Computed values

PET-OMat-S (machine-learned potential) predicts that Sc2ZnO4 (R3m) (pressure: 8 GPa) has a mean lattice thermal conductivity at 300 K of 7.224 W/(m K), a lattice thermal conductivity across the c axis at 300 K of 8.708 W/(m K), a lattice thermal conductivity along the c axis at 300 K of 4.256 W/(m K) and a mean lattice thermal conductivity at 300 K with a single isotope of each element of 7.330 W/(m K). PET-MAD-S 1.6+D3(BJ) (machine-learned potential) gives ordered Mg0.5Cd0.5S (R3m) a mean lattice thermal conductivity at 300 K of 12.58 W/(m K), a lattice thermal conductivity across the c axis at 300 K of 14.18 W/(m K), a lattice thermal conductivity along the c axis at 300 K of 9.378 W/(m K) and a mean lattice thermal conductivity at 300 K with a single isotope of each element of 13.05 W/(m K). Experimentally, InSb (F-43m) has a thermal conductivity of 0.17 W/(cm K) (cubic, 300 K). DFT-r2SCAN predicts that indium antimonide has a mean lattice thermal conductivity at 300 K of 16.06 W/(m K) and a mean lattice thermal conductivity at 300 K with a single isotope of each element of 16.18 W/(m K). PET-MAD-S 1.6 (machine-learned potential) predicts that Ca3AsBr3 (Pm-3m) has a mean lattice thermal conductivity at 300 K of 2.726 W/(m K) and a mean lattice thermal conductivity at 300 K with a single isotope of each element of 2.751 W/(m K). PET-OMAD-S (machine-learned potential) gives InGa2PAs2 (Imm2) a mean lattice thermal conductivity at 300 K of 18.94 W/(m K) and a mean lattice thermal conductivity at 300 K with a single isotope of each element of 19.10 W/(m K). PET-OMat-S+D3(BJ) (machine-learned potential) gives Al4P2AsSb (Amm2) (-0.75% biaxial strain in the (001) plane) a mean lattice thermal conductivity at 300 K of 26.43 W/(m K) and a mean lattice thermal conductivity at 300 K with a single isotope of each element of 26.76 W/(m K). Measurements on ZnSnP2 (I-42d) find a thermal conductivity of 4.2 W/(m K) (polycrystal, 300 K, flash thermal diffusivity). DFT-PBEsol gives zinc tin phosphide (P-4m2) (remark: doubtful) a mean lattice thermal conductivity at 300 K of 48.76 W/(m K), a lattice thermal conductivity across the c axis at 300 K of 51.28 W/(m K), a lattice thermal conductivity along the c axis at 300 K of 43.72 W/(m K) and a mean lattice thermal conductivity at 300 K with a single isotope of each element of 58.14 W/(m K). DFT-r2SCAN predicts that ordered LiMg0.5Cd0.5N (R3m) has a mean lattice thermal conductivity at 300 K of 4.443 W/(m K), a lattice thermal conductivity across the c axis at 300 K of 4.272 W/(m K), a lattice thermal conductivity along the c axis at 300 K of 4.785 W/(m K) and a mean lattice thermal conductivity at 300 K with a single isotope of each element of 4.571 W/(m K). Experiment gives GaAs (F-43m) a thermal conductivity of 46 W/(m K) (typical value). PET-OMat-S (machine-learned potential) predicts that gallium arsenide has a mean lattice thermal conductivity at 300 K of 30.84 W/(m K) and a mean lattice thermal conductivity at 300 K with a single isotope of each element of 31.45 W/(m K). PET-MAD-S 1.6 (machine-learned potential) gives InAl2BP4 (Amm2) a mean lattice thermal conductivity at 300 K of 17.28 W/(m K) and a mean lattice thermal conductivity at 300 K with a single isotope of each element of 17.36 W/(m K). PET-OMat-S+D3(BJ) (machine-learned potential) gives Zn3Se2Te (I-4m2) (remark: doubtful) a mean lattice thermal conductivity at 300 K of 10.72 W/(m K), a lattice thermal conductivity across the c axis at 300 K of 11.87 W/(m K) and a mean lattice thermal conductivity at 300 K with a single isotope of each element of 11.12 W/(m K). DFT-r2SCAN gives AgCd2InS4 (I-42m) (remark: doubtful) a mean lattice thermal conductivity at 300 K of 2.953 W/(m K), a lattice thermal conductivity across the c axis at 300 K of 2.873 W/(m K) and a mean lattice thermal conductivity at 300 K with a single isotope of each element of 2.973 W/(m K).